We ran revPBE on TiMoN2 [#194] (+1% equibiaxial strain in (0001)) and found that its calculated band gap is 0.00 eV.
We ran LDA (VWN) on TaTiSi [#216] and found that its density of states within about 0.2 eV of the Fermi level is 1.530 states/eV per atom, its mean Fermi velocity is 2.454 10⁵ m/s, its spin polarisation near the Fermi level is -24.27 % and its largest spin moment on one atom is 0.702 μB.
We ran DFT-r2SCAN on Ca6Sb3Br2Cl [#157] and found that its volume is 35.7 Å³ per atom.
When LiAgGeO3 [#25] (uniaxial strain ∥ [001]: -0.5%) is calculated with DFT-PBE, the lattice constant a is 3.085 Å, the lattice constant b is 10.69 Å, the lattice constant c is 5.085 Å, the density is 4.662 g/cm³, the mean distance to the nearest neighbour is 1.870 Å and the shortest distance from Ag to its first shell of neighbours is 2.236 Å.
When AlGe2TaO6 [#225] (pressure: 8 GPa) is calculated with DFT-PBEsol, the volume is 10.8 Å³ per atom.
When MnZn [Pm-3m] (+1% biaxial strain in the (110) plane) is calculated with DFT-r2SCAN, the net magnetic moment is 1.92 μB per atom.
We ran DFT-PBE on SnBi2Te4 [I-4m2] and found that its volume is 36.7 Å³ per atom.
We ran DFT-PBEsol on TaWMo2P4 [#156] and found that its density is 8.809 g/cm³, its mean distance to the nearest neighbour is 2.401 Å, its lattice constant a is 2.994 Å, its lattice constant c is 16.53 Å and its mean distance from the P site to its 4 nearest neighbours is 2.426 Å.
We ran DFT-PBEsol on CdZn5S3Se3 [Cm] (-0.5% biaxial strain in the (001) plane) and found that its mean electron effective mass is 0.12 electron masses.
We ran AM05 on InGaNAs [#160] (+1.2% equibiaxial strain in (0001)) and found that its density of states within about 0.2 eV of the Fermi level is 0.275 states/eV per atom.
We ran WC on Co2NiCu2 [#156] (remark: doubtful) and found that its density of states within about 0.2 eV of the Fermi level is 1.405 states/eV per atom, its spin polarisation near the Fermi level is 16.76 % and its largest spin moment on one atom is 1.663 μB.
We ran DFT-PBEsol on wurtzite InN [#186] (remark: doubtful) and found that its elastic constant C44 is 46.91 GPa, its Poisson's ratio (Hill average) is 0.329, its Vickers hardness (empirical estimate) is 7.947 GPa, its longitudinal speed of sound in a polycrystal is 5.450 km/s, its transverse speed of sound in a polycrystal is 2.752 km/s and its elastic Debye temperature is 369.3 K. As measured, it has a Vickers hardness of 11.2 GPa and a Debye temperature of 660 K (wurtzite, calorimetric, calorimetry). As measured, InN (P63mc) has a C44 of 55 GPa (film, grazing-incidence inelastic x-ray scattering).
When Hf6TaNbC8 [#12] is calculated with DFT-r2SCAN, the shortest distance from Hf to its first shell of neighbours is 2.294 Å and the longest distance from Hf to its first shell of neighbours is 2.324 Å.
When Pb2AlTaO6 [#123] (+1% biaxial strain in (001), no Poisson relaxation) is calculated with DFT-PBEsol (remark: doubtful), the mean electron effective mass is 0.44 electron masses.
When Fe2Si5 [#123] (+3% equibiaxial strain in (001)) is calculated with DFT-PBE, the strain normal to the (001) plane is -1.174 %.
We ran PBE+U on EuSmCo10 [#47] (remark: 4f levels left out) and found that its calculated gap between filled and empty bands at the mesh's k-points, which can be wider than the band gap (0 if under 0.1 eV) is 0.00 eV.
When alpha-Ti [P63/mmc] is calculated with DFT-r2SCAN, the density of states within about 0.2 eV of the Fermi level is 0.876 states/eV per atom.
We ran DFT-PBE on NaNd4Fe10As10 [#87] and found that its formation energy is -0.56 eV per atom.
We ran DFT-PBE on InScNP [#156] (+0.75% equibiaxial strain in (0001)) (remark: doubtful) and found that its static dielectric constant is 16.0.
We ran EAM (force field) on Mg7Ti [#225] and found that its longitudinal speed of sound in a polycrystal is 5.989 km/s, its transverse speed of sound in a polycrystal is 3.139 km/s and its elastic Debye temperature is 374.6 K.
When CaMg3H8 [#71] is calculated with GLLB-SC, the mean electron effective mass is 0.69 electron masses.
When KMgBi [#129] is calculated with DFT-PBE, the lattice constant a is 4.933 Å, the lattice constant c is 8.477 Å, the density is 4.385 g/cm³, the mean distance to the nearest neighbour is 3.243 Å, the shortest distance from Bi to its first shell of neighbours is 3.020 Å and the longest distance from Bi to its first shell of neighbours is 3.020 Å. In experiments on KMgBi (P4/nmm), a = 4.881, c = 8.377 Å (295 K, powder X-ray diffraction).
We ran WC on AlBN2 [#156] and found that its hole mass (harmonic mean over directions) is 0.832 m_e.
We ran PET-OMat-S (machine-learned potential) on NaAlSi [#129] (+1% biaxial strain in (110), no Poisson relaxation) and found that its lowest optical phonon at the zone centre (negative if imaginary) is 107.7 cm⁻¹.
We ran DFT-PBE on GeSc2Se2Te2 [Imm2] (at 4 GPa) and found that its lattice constant a is 5.530 Å, its lattice constant b is 5.687 Å, its lattice constant c is 11.08 Å, its density is 5.488 g/cm³, its mean distance to the nearest neighbour is 2.682 Å and its shortest distance from Ge to its first shell of neighbours is 2.593 Å.
We ran rev-vdW-DF2 on Sn4C3Ge [#160] (+1.6% equibiaxial strain in (0001)) and found that its density of states within about 0.2 eV of the Fermi level is 0.170 states/eV per atom.
We ran DFT (LDA) on wurtzite AlSb (+1.5% equibiaxial strain in (0001)) and found that its strain normal to the (0001) plane is -0.717 %.
When Pt2NBr [#115] is calculated with PET-OMAD-S (machine-learned potential), the lowest optical phonon at the zone centre (negative if imaginary) is 98.72 cm⁻¹.
When Fe4Mn [#166] (pressure: 4.5 GPa) is calculated with DFT-r2SCAN, the density of states within about 0.2 eV of the Fermi level is 0.985 states/eV per atom, the spin polarisation near the Fermi level is -24.03 % and the largest spin moment on one atom is 2.639 μB.
We ran PBE+D3(BJ) on B-Nb2O5 and found that its volume is 12.1 Å³ per atom. When it is measured, the volume is 11.91 Å³/atom (diffraction).
When AuLaO2 [#194] is calculated with MACE-MPA-0 (machine-learned potential), the formation energy is -2.35 eV per atom.
We ran DFT-PBE on CoAg [P4/nmm] and found that its lowest optical phonon at the zone centre (negative if imaginary) is 86.21 cm⁻¹.